First-principles data

According to r2SCAN+rVV10, Ti2Ta3HgF2 [C2/m] (remark: the magnetic order is undecided) has a largest atomic moment of 0.09 μB, a magnetisation of 0.03 T, a size of the spin polarisation at Fermi level of 0.0 % and a lead of parallel spins over the best other order of 0.0 meV per magnetic atom. According to DFT (PBE), Li2SnS3 [C2/m] has a bulk modulus of 41 GPa. According to DFT (PBE), Pd8PtSe [Cmmm] has a largest atomic moment of 0.29 μB, a magnetisation of 0.06 T, a size of the spin polarisation at Fermi level of 16 % and a lead of parallel spins over the best other order of 0.0 meV per magnetic atom. At the r2SCAN meta-GGA level, Rb2NaAgF6 [Fm-3m] shows a density of 4.32 g/cm³, an energy above competing phases of -54 meV/atom and a cohesive energy of 3.44 eV/atom. According to self-consistent phonons (a learned potential corrected by PBEsol, on DFT's structure as the potential relaxed it when warm), Ra2ZrTiO6 [Amm2] (temperature: 1000) has a lowest static frequency in the superlattice at 1000 K by SCPH in a potential corrected to PBEsol of 47 cm⁻¹, a static frequency of the softest mode that doubles the cell at 1000 K by SCPH in a potential corrected to PBEsol of 54 cm⁻¹, a static frequency of the lowest optical mode at Γ at 1000 K by SCPH in a potential corrected to PBEsol of 72 cm⁻¹, a static frequency of the lowest optical mode at Γ, if it's polar, at 1000 K by SCPH in a potential corrected to PBEsol of 72 cm⁻¹, an anharmonicity σ at 1000 K by SCPH in a potential corrected to PBEsol of 0.37 and a vibrational free energy at 1000 K by SCPH in a potential corrected to PBEsol of -273.5 meV per atom. At the r2SCAN meta-GGA level, TiTaN2 [R-3m] shows a net magnetic moment of 0.00 μB/atom. At the r2SCAN meta-GGA level, Li3Mo2N4 [Pmc2_1] shows a density of 5.36 g/cm³, a cohesive energy of 4.65 eV/atom and a states at Fermi level of 0.26 per eV per atom. According to r2SCAN meta-GGA, CsInBiSb [Pc] (temperature: 300, doping: 20) has a conductivity mass with 10²⁰ electrons per cm³ at 300 K of 0.47 mₑ, a complexity factor with 10²⁰ electrons per cm³ at 300 K of 1.8, a peak power factor with electrons at 300 K for 10 fs of 6.6 μW/(cm K²), a peak power factor with electrons at 300 K for 10 fs along the best axis of 11.3 μW/(cm K²), a ratio of the best axis's peak power factor with electrons at 300 K to the worst axis's at that doping of 19.3 and a conductivity mass with 10²⁰ holes per cm³ at 300 K of 0.47 mₑ. At the r2SCAN meta-GGA level, Rb5OCl3 [P4/mmm] shows a formation energy of -1.79 eV/atom. According to r2SCAN+rVV10, CsMnI3 [P63/mmc] has a spin polarisation of a current along its best direction of 0.0 %, a largest altermagnetic splitting of 0.00 eV, a mean altermagnetic splitting of 0.000 eV and a lead of the best altermagnetic order over the best other of -0.8 meV per magnetic atom. According to r2SCAN+U+rVV10, CoFeO2(OH)2 [Pmc2_1] has a largest atomic moment of 3.96 μB, a magnetisation of 0.00 T and a lead of parallel spins over the best other order of -89 meV per magnetic atom. According to r2SCAN meta-GGA, AgCdF3 [R3c] has a net magnetic moment of 0.00 μB/atom. According to DFT (PBE), LiTaCoGa [F-43m] has a volume of 13.9 Å³/atom. According to G₀W₀@HSE06, Ba2MgH6 [P-3m1] (start: HSE06) has a least direct gap by G0W0 from HSE06 of 5.20 eV and an excess of the least direct gap over the band gap by G0W0 from HSE06 of 0.09 eV. At the PBEsol+DMFT at 600 K with a fixed double counting level, Zr4CoNi5Sn4 [P-42m] (double counting: fixed, kelvin: 600) shows a magnetic ions' share of the states at the poorer edge of the gap by DMFT, taken as 0 if there is no gap or a wide band sets it of 0.0 %. At the r2SCAN meta-GGA level, ZrOsTe [F-43m] shows a net magnetic moment of 0.00 μB/atom. According to HSE06 hybrid DFT, NaVO2F2 [I4_1md] has a calculated least direct gap of 3.24 eV. According to HSE06 hybrid DFT, AgInF4 [I4_1/amd] has a calculated least direct gap of 2.26 eV. At the DFT (PBE) level, La7Pt3 [P6_3mc] shows a density of 8.38 g/cm³, an energy above competing phases of -28 meV/atom, a cohesive energy of 5.40 eV/atom and a states at Fermi level of 1.13 per eV per atom. According to DFT (PBE), CsMgAs [P4/nmm] has a volume of 32.3 Å³/atom. At the r2SCAN meta-GGA level, PbCO3 [R-3c] shows a volume of 14.9 Å³/atom. In the lab, PbCO3 (Pnma) shows a volume of 13.54 Å³/atom (diffraction). According to r2SCAN+rVV10, La2O(CN2)2 [C2/c] has a density of 5.03 g/cm³, an energy above competing phases of 52 meV/atom and a cohesive energy of 6.57 eV/atom. At the optB86b-vdW level, ReSeI [I-4m2] shows a calculated band gap of 0.00 eV. According to r2SCAN meta-GGA, ZrNi4Sn [F-43m] has a shear modulus of 71 GPa and a Young's modulus of 187 GPa.